When tetragonal ordered Zr₀.₅Ti₀.₅AgSi₂ in P4mm is calculated with BLYP, the enthalpy of formation is -0.09 eV/atom. We ran optB88-vdW on monoclinic Ti₄RuIrSi₄ in C2/m and found that its enthalpy of formation is -0.67 eV/atom. When β-Nb2N in P-31m is calculated with r²SCAN, the enthalpy of formation is -1.06 eV/atom. Experiment gives Nb2N (P-31m) a formation enthalpy of -255.6 kJ/mol (298.15 K, combustion bomb calorimetry). We ran r²SCAN on tetragonal ordered Sn₀.₅Ge₁.₅Pb₃ in I4̄m2 and found that its enthalpy of formation is 0.21 eV/atom. When cubic Co₃InN in Pm3̄m is calculated with GGA-PBEsol, the enthalpy of formation is -0.13 eV/atom. When trigonal BaGaPO in P3m1 is calculated with PBEsol+D3(BJ), the enthalpy of formation is -1.55 eV/atom. We ran rSCAN on cubic Hg₃Te₂Cl₂ in I2₁3 and found that its enthalpy of formation is -0.52 eV/atom. When trigonal TiMoS₃Te in P3m1 is calculated with mBEEF (remark: doubtful: it includes the strain energy of another functional's geometry), the enthalpy of formation is -0.88 eV/atom.